Computed values

H3O⁺-mediated hydrolysis of the Si–O bond of the SiO_xN_y model cluster Si(NH2)2(OH)-OSiH3 in water, associative pathway, 3 additional explicit waters, etchant concentration 1 mol/L / LC-ωPBE-D3(BJ)/SMD//B3LYP-D4 (remark: this method missed its lab check; probably overstates the barrier, as another protonated group would leave first) / activation free energy at 25 °C (largest rise from the reactants or any earlier minimum): 57.8 kJ mol⁻¹ / base-10 logarithm of the per-bond Eyring rate in s⁻¹ at 25 °C and an etchant concentration of 1 mol L⁻¹: 2.7
TiN [Fm-3m], in tension along [111], other stresses relaxed / r²SCAN / minimum eigenvalue of the acoustic tensor at 15% tensile strain: 57.7 GPa
alpha-aluminium oxide, Ge_Al center, charge state -3, off-center Ge, free-carrier scattering neglected, defect concentration 1×10²⁰ cm⁻³, directionally averaged / HSE06 (partly with r²SCAN force constants) + T-matrix and Boltzmann transport (remark: the same calculation in r2SCAN missed its lab check on dopants that give free carriers; the defect's scattering is probably a little low; may not be converged in the phonon mesh) / phonon thermal conductivity kph at room temperature for a Casimir length of 20 nm: 8.86 W/(m·K) / phonon thermal conductivity kph at room temperature for a Casimir length of 100 nm: 12.6 W/(m·K) / phonon thermal conductivity kph at room temperature for a Casimir length of 1000 nm: 17.7 W/(m·K)
monoclinic hafnium dioxide [No. 14], Si_O center, 4e site, 3×Hf + 1×O coordination, d_avg = 2.19 Å, μi = μi(pure element) / r²SCAN with HSE06 band edges (remark: an unsure finite-size correction; not checked against measurements) / defect formation enthalpy with the Fermi energy at midgap: 6.90 eV / most stable charge state with the Fermi level at midgap: 4 e
a-InGaO (In:Ga = 1:5), O atom (bonded to 2 In and 1 Ga; to 2 In and 2 Ga without the defect; 2.73 Å from the defect) at interstitial H (charge -1; as a hydroxyl; nearest metals Ga at 2.4 Å, Ga at 2.4 Å, In at 2.5 Å, In at 2.6 Å and Ga at 3.0 Å) / HSE06 on r²SCAN geometries (remark: such values missed their lab check; a learned potential made the glass; metals trap two of the electrons, and in HSE06 such forms are almost never as stable as charge +1) / oxygen-17 quadrupolar coupling C_Q: 4.96 MHz
bare (110) face of RuAl, C atom (in C2H5Ga; bonded to 2 H, C and Ga) of reacted GaEt3 (split into C2H5Ga (on Al and Ru) and 2 × C2H5 (on Ru)), surface coverage 1.00 nm⁻² / RPBE ΔSCF on r²SCAN+rVV10 geometries (remark: its lab check passed, but had no case like this; other products may be lower) / EB(C 1s) (EF = 0, calibrated to one experimental line): 283.99 eV
monoclinic (P21/c) ZrO2 with Ti on 6.25% of the cation sites, clamped to the polar phase's (111) plane at 0% biaxial strain, in its own lowest orientation, one quasi-random Zr30Ti2O64 cell / r²SCAN+rVV10 (remark: the monoclinic phase is strongly distorted) / mean Bader charge on Ti atoms: 2.36 e / mean Bader charge on Zr atoms: 2.69 e / mean Bader charge on O atoms: -1.33 e
nickel monosilicide (NiSi) [No. 62], freestanding 3 nm thick membrane with (010) surface orientation, made, conduction along [001] at 300 K, 18 atomic planes thick / RPBE on rescaled r²SCAN geometries (remark: not checked against measurements) / width-normalized ballistic conductance: 15.5 G₀/nm / ballistic electrical conductance divided by cross-section area: 0.394 ×10¹⁵ S/m² / area-normalized ballistic conductance relative to bulk: 0.804 / electrical conductivity normalized to the bulk value for the same constant relaxation time: 0.556
polar orthorhombic (Pca21) ZrO2 with Ti on 25% of the cation sites, zero stress, one Zr24Ti8O64 SQS supercell, best unconstrained minimum-energy path found for switching 32 f.u. / GGA-PBEsol (remark: not checked against measurements; may be too low) / energy barrier for polarization reversal: 20.4 meV per formula unit
gas-phase dissociative electron attachment e⁻ + Mg(NH2)(OtBu) → Mg(OtBu)⁻ + NH2 / B2GP-PLYP-D3(BJ)//ωB97X-D3(BJ) (remark: not checked against measurements) / thermochemical threshold Eth(0 K): 2.34 eV
amorphous 1:3:6 indium-gallium-zinc oxide, O atom (bonded to 2 In, 1 Ga and 1 Zn; 2.68 Å from the defect) at an O vacancy (charge +2; the missing O was bonded to 2 In, 1 Ga and 1 Zn; nearest metals In at 2.0 Å, Zn at 2.2 Å, Ga at 2.3 Å, In at 2.7 Å and Zn at 3.3 Å) / r²SCAN (remark: such values missed their lab check; a learned potential made the glass; includes a lasting rearrangement of the glass) / oxygen-17 quadrupolar coupling C_Q: -2.91 MHz / asymmetry parameter of the nuclear quadrupole interaction: 0.78
CrB-type niobium monoboride, with b the longest axis and c the shortest / RPBE / cell parameter a: 3.319 Å / length of lattice vector b: 8.797 Å / c-axis length: 3.186 Å; vs measured: a = 3.298, b = 8.724, c = 3.166 Å (diffraction, on the paper's own axes)
Ga2O3 in the amorphous state, O atom (bonded to 3 Ga; 3.29 Å from the defect) at an O vacancy holding one H (charge -1; as H on metal; the missing O was bonded to 3 Ga; nearest metals Ga at 1.7 Å, Ga at 1.9 Å, Ga at 2.3 Å, Ga at 3.4 Å and Ga at 3.6 Å) / HSE06 on r²SCAN geometries (remark: such values missed their lab check; a learned potential made the glass; metals trap two of the electrons, and in HSE06 such forms are almost never as stable as charge +1) / oxygen-17 quadrupolar coupling C_Q: 4.96 MHz
amorphous 1:4:1 indium-gallium-zinc oxide, In atom (neighbours O at 2.17, 2.19, 2.21, 2.29, 2.29 and 2.34 Å; nearest metal Ga at 3.18 Å; 2.3 Å from the defect) at an O vacancy holding one H (charge 0; as H on metal; the missing O was bonded to 1 In, 2 Ga and 1 Zn; nearest metals Ga at 1.8 Å, Zn at 2.1 Å, In at 2.3 Å, Ga at 2.5 Å and Ga at 3.5 Å) / r²SCAN (remark: a learned potential made the glass; it may ionize in a larger cell; this form is never the stable one in HSE06) / s-channel spin population in the atom's projector augmented-wave sphere: 0.009 electrons / p spin population ρp inside the atom's PAW sphere: 0.002 electrons / d component of the site-projected spin magnetisation (PAW sphere): 0.000 electrons
a 3-layer stack of MoSe2 in AbA CaC AbA stacking, sites lettered from the bottom, anions in capitals / optB86b-vdW (remark: not checked against measurements) / mean electrostatic potential at the atomic positions in layer 2 referenced to that in layer 1 (bottom layer counted first): 57.7 mV / mean electrostatic potential at the atomic positions in layer 3 referenced to that in layer 2 (bottom layer counted first): -57.7 mV
H-terminated InP(001)-(2×2), reaction Mg(C5H5)2(g) + H* → MgC5H5* + C5H6(g) (exchange with a surface group; the molecule's C atom bonds to the surface group's H atom, and the rest of the molecule stays on the surface) at a surface P atom, one H atom per surface dimer, 1.39 nm² supercell / ωB97M-V//r²SCAN+rVV10 (remark: not checked against measurements) / adsorption energy before reaction, E(adsorbed) − E(separated): -1.05 eV / energy of reaction between isolated reactants and isolated products: 0.13 eV / reaction energy from separated reactants to adsorbed products, before desorption: -0.42 eV / product desorption energy: 0.55 eV
rhodium silicide (RhSi) [No. 198], isolated [100] wire in vacuum, 0.46 nm in diameter,, 6-atom Rh3Si3 repeat unit, axial transport at 300 K / r²SCAN (remark: not checked against measurements; partly reconstructed from the ideal cut) / ballistic conductance at E − EF = -0.2 eV: 2.93 G₀ / ballistic conductance at E − EF = -0.1 eV: 2.99 G₀ / ballistic conductance at E − EF = +0.1 eV: 3.02 G₀ / ballistic conductance at E − EF = +0.2 eV: 3.63 G₀
one Au atom on a substrate-free InSe single layer with an isolated Se vacancy in the uppermost Se plane, where the adatom comes to rest after approaching the upper face / r²SCAN+rVV10 / q_Bader(Au): -0.57 e / local magnetic moment on the Au atom from Hirshfeld partitioning: 0.22 μ_B / total magnetisation: 1 μ_B / shortest gold–indium distance: 2.63 Å
wurtzite GaN [P63mc], As on N's site next to P on N's site, charge 0 / r²SCAN (remark: such values missed their lab check, which had only other elements) / Ga 2p EB(defective) − EB(pristine) in the initial-state picture for an atom 1.5 Å from the defect centre: 0.16 eV / initial-state Ga 2p core-level shift (CLS) in binding energy vs. pristine bulk, mean over 2 atoms 2.7 Å from the defect centre: 0.11 eV / initial-state Ga 2p core-level shift (CLS) in binding energy vs. pristine bulk, mean over 2 atoms 2.8 Å from the defect centre: 0.13 eV / initial-state Ga 2p core-level shift (CLS) in binding energy vs. pristine bulk, mean over 2 atoms 3.6 Å from the defect centre: 0.12 eV / initial-state Ga 2p core-level shift (CLS) in binding energy vs. pristine bulk, mean over 2 atoms 3.7 Å from the defect centre: 0.08 eV
Cp adsorbed on Rh(111) precovered with 3.0 I per nm², supercell area of 1.01 nm² / rev-vdW-DF2 / q_ads (Bader): -0.17 e / ΔΦ_ads: -0.34 eV / highest harmonic wavenumber of the adsorbate: 3097 cm^-1
gaseous TiCp(OMe)2, name: (cyclopentadienyl)dimethoxotitanium / binary-encounter-Bethe (BEB) theory on Hartree-Fock orbitals with an ωB97M-V threshold (remark: not checked against measurements; Hartree-Fock's electronic state may differ from DFT's) / electron-impact total ionization cross section (TICS) at 8 eV: 0.435 Å² / electron-impact total ionization cross section (TICS) at 10 eV: 1.16 Å² / electron-impact total ionization cross section (TICS) at 12 eV: 2.15 Å² / electron-impact total ionization cross section (TICS) at 15 eV: 4.14 Å² / electron-impact total ionization cross section (TICS) at 20 eV: 8.57 Å² / electron-impact total ionization cross section (TICS) at 30 eV: 15.5 Å²
phosphosilicate glass with one P to eight Si (modelled as Si32P4O74), reaction P-O + HCl → P-Cl + H-O of one molecule with one P-O bond, at one 1.58 Å bond picked for a low transition state, with the attacked P bonded to 4 O, and the leaving O to 1 P and 1 Si at an angle of 137° to the bond, before the molecule comes / r²SCAN+rVV10 (remark: the glass is a bond-switching model) / attacked-P Bader charge: 3.76 e / q_Bader(leaving O): -1.59 e
H-doped 180° (010) domain wall (H on the O site) in the polar orthorhombic Pca2_1 phase of HfO2, wall without tetragonal-mode reversal or polar-layer shift, one q = +1 defect per 53 Å² of wall, located at (0.25, 0.25, 0.25) in the non-polar parent cell, 4-fold O site / r²SCAN+rVV10 (remark: not checked against measurements; uncorrected for its images' field, which can attract the wall) / domain-wall binding energy of the defect (positive = bound): 0.460 eV / magnitude of the energy change of the defect from one domain to the other: 0.001 eV
CH3CH2CH3 adsorbed on Si/Ti-terminated C54-TiSi2(131) (axes a < b < c) / RPBE//rev-vdW-DF2 (remark: the same calculation in rev-vdW-DF2 missed its lab check) / E_ads (negative if bound): -0.03 eV / formation energy referenced to gas-phase CH4 and H2: 1.57 eV